When Y5SiTe5 (C2/m) is calculated with PBEsol, the DOS near EF (about ±0.4 eV) is 0.236 states/eV per atom.

When Ca2AgCu4As3 (P-4m2) is calculated with r2SCAN, the DOS near EF (about ±0.4 eV) is 0.274 states/eV per atom.

When P substituting for Se in Rh3Bi2Se2 (C2/m) (25% P) is calculated with HISS (remark: doubtful: this method may have relaxed the cell to another structure than the given one), the DOS near EF (about ±0.4 eV) is 0.249 states/eV per atom.

When Fe8MnSi15 (I4mm) is calculated with PBEsol, the DOS near EF (about ±0.4 eV) is 0.403 states/eV per atom, the spin polarisation of the electronic states near the Fermi level is 6.27 % and the max. atomic spin moment ms is 2.925 Bohr magnetons.

When Zn substituting for Pd in PtPdCu6 (P4/mmm) (1 in 4) is calculated with HSE06, the DOS near EF (about ±0.4 eV) is 0.213 states/eV per atom.

We ran HSEsol on the As(N) defect (next to 1 Ta and 5 Zr) in Zr5TaN6 (Pm) (1 in 12) and found that its DOS near EF (about ±0.4 eV) is 0.265 states/eV per atom.

When a neutral Ti-on-Al antisite in Ti2ZnAl (P4/mmm) (32-atom cell) is calculated with PBEsol, the DOS near EF (about ±0.4 eV) is 0.999 states/eV per atom.

When the Au(Pt) defect in Ba2PtZn2 (C2/m) (1 in 6) is calculated with LDA, the DOS near EF (about ±0.4 eV) is 0.625 states/eV per atom.

When the Na(Ba) (q = 0) defect (site 1 of 2) in NaBa3Ta2O9 (P-3m1) (30-atom cell) is calculated with r2SCAN, the DOS near EF (about ±0.4 eV) is 0.683 states/eV per atom.

When the B(C) defect (next to 6 Nb) in TiNbCAs (P-3m1) (1 in 8) is calculated with r2SCAN, the DOS near EF (about ±0.4 eV) is 0.294 states/eV per atom.

We ran optPBE-vdW on YbPd2Si (Pnma) and found that its DOS near EF (about ±0.4 eV) is 0.377 states/eV per atom.

When VIr3 (Pm-3m) is calculated with vdW-DF3-opt1, the DOS near EF (about ±0.4 eV) is 0.692 states/eV per atom.

When Co3PdN (Pm-3m) is calculated with PBEsol, the DOS near EF (about ±0.4 eV) is 1.095 states/eV per atom, the spin polarisation of the electronic states near the Fermi level is -56.98 % and the max. atomic spin moment ms is 1.485 Bohr magnetons. Experiment gives Co3PdN (Pm-3m) an ordered moment of 1.2 μB (film, for Co, magnetometry).

We ran PBEsol on Pb substituting for Mg in Mg2TiSn (P4/mmm) (1 in 16) and found that its DOS near EF (about ±0.4 eV) is 0.710 states/eV per atom.

When CaAg4Bi (F-43m) is calculated with r2SCAN+SOC, the DOS near EF (about ±0.4 eV) is 0.341 states/eV per atom.

When NbVW2 (F-43m) is calculated with PBEsol, the DOS near EF (about ±0.4 eV) is 0.838 states/eV per atom.

When the Al(Ti) defect (site 1 of 2) in Ti2VMoC4 (R3m) (1 in 8) is calculated with HISS (remark: doubtful: the cells may differ in a second way, such as a distortion that only some of them made, so their differences needn't come from the stated change), the DOS near EF (about ±0.4 eV) is 0.190 states/eV per atom.

We ran PBEsol+D3(BJ) on Sr2Ag4ZnAl3 (P-4m2) and found that its DOS near EF (about ±0.4 eV) is 0.548 states/eV per atom.

We ran vdW-DF2 on a neutral C vacancy (next to 3 Nb and 1 Si) in NbTi2Si2C5 (P3m1) (30-atom cell) and found that its DOS near EF (about ±0.4 eV) is 0.341 states/eV per atom.

We ran HSE12s on CuAl2-type iron digermanide and found that its DOS near EF (about ±0.4 eV) is 0.255 states/eV per atom, its spin polarisation of the electronic states near the Fermi level is 19.79 % and its max. atomic spin moment ms is 2.894 Bohr magnetons. Experiment gives it an ordered moment of 1 μB (for Fe, 4.2 K, approximate).

When the Sn(Sb) (q = 0) defect in Ag2SnSbTe4 (P2/m) (32-atom cell) is calculated with HSE03, the DOS near EF (about ±0.4 eV) is 0.264 states/eV per atom.

We ran PBEsol on Hg substituting for In (4-fold site) in MgLa2Zn4In3 (C222) (1 in 9) and found that its DOS near EF (about ±0.4 eV) is 0.433 states/eV per atom.

We ran PBEsol on Ag substituting for In in Ti2In (I4/mmm) (1 in 9) and found that its DOS near EF (about ±0.4 eV) is 0.960 states/eV per atom.

We ran HSE06 on the Ta(V) (q = 0) defect in VHfTaC3 (P3m1) (24-atom cell) and found that its DOS near EF (about ±0.4 eV) is 0.236 states/eV per atom.